First-principles data

SevenNet-l3i5 (machine-learned potential) predicts that Ti [Fm-3m] has a volume per atom of 17.3 Å^3/atom. Experimentally, Ti (P63/mmc) has a volume of 17.66 Å³/atom (diffraction). LDA predicts that BN [F-43m] ([110] axis strained by +2.4%, remaining dimensions unchanged) has a theoretical smallest direct gap of 8.335 eV. In the lab, BN (hexagonal (layered), P63/mmc) shows a smallest direct gap of 6.42 eV (film, 300 K, photocurrent excitation spectroscopy). PET-OMAD-S (machine-learned potential) gives bcc Nb (-2% [110] uniaxial strain) a volume per atom of 17.5 Å^3/atom. Measurements on unstrained Nb (Im-3m) find a volume of 18.07 Å³/atom (diffraction). PBE predicts that rock-salt InP [Fm-3m] has a density of states within about 0.2 eV of the Fermi energy of 0.551 states/eV per atom, a Voigt–Reuss–Hill shear modulus of 37.08 GPa, a polycrystalline Young's modulus (Hill) of 95.43 GPa, a c11 of 148.2 GPa, a c12 of 37.76 GPa and a c44 of 28.25 GPa. In the lab, InP (F-43m) shows a shear modulus of 34 GPa and a Young's modulus of 86 GPa. PBE predicts that rock-salt SrSe [Fm-3m] (+0.75% [001] uniaxial strain) (remark: doubtful) has an electron effective mass of 0.36 m0. r²SCAN predicts that antiperovskite Sc3InN [Pm-3m] has a density of states within about 0.2 eV of the Fermi energy of 0.476 states/eV per atom, a directionally averaged bare plasma frequency of 2.967 eV and a ⟨ρλ⟩ (orientational average) of 19.89 10⁻¹⁶ Ω m². PBEsol gives the niobium carbide NbC [P-6m2] (lattice parameters set to NbN values) (remark: without LO-TO splitting) a top zone-centre optical mode of 589 1/cm. When unstrained NbC (Fm-3m) is measured, the zone-centre TO phonon is 17 THz (zone-centre optical mode, TO and LO not distinguished). LDA predicts that marcasite-type RuP2 [Pnnm] (remark: doubtful) has a hole eff. mass (directional harmonic avg.) of 0.257 m0. r²SCAN gives kotulskite (PdTe) [P63/mmc] a volume per atom of 21.7 Å^3/atom. Measurements on PdTe (P63/mmc) find a volume of 21.17 Å³/atom (diffraction). PBEsol predicts that rock-salt KCl has a cell length a of 6.247 angstrom, a density ρ of 2.031 g/cc, a mean distance to the closest neighbouring atom of 3.123 angstrom and an average nearest-neighbor distance around K (CN = 6) of 3.123 angstrom. In the lab, KCl (Fm-3m) shows a = 6.29 Å (face-centered cubic, powder) and a density of 2 g/cm³ (sylvite, specific gravity, rounded). PBEsol predicts that the Ta-Ru-Al compound TaRu₂Al [P4/mmm] has a density of states within about 0.2 eV of the Fermi energy of 0.219 states/eV per atom, a ⟨vF⟩ of 4.838 10⁵ m/s, a Voigt–Reuss–Hill shear modulus of 128.6 GPa, a polycrystalline Young's modulus (Hill) of 328.6 GPa, a c11 of 421.5 GPa and a c12 of 160.6 GPa. PBEsol gives Cs₂SnI₆ double perovskite a longitudinal wave velocity of the polycrystalline aggregate of 1.938 km/s, a polycrystalline transverse sound velocity of 1.043 km/s and a Debye temperature from elastic wave velocities of 99.04 K.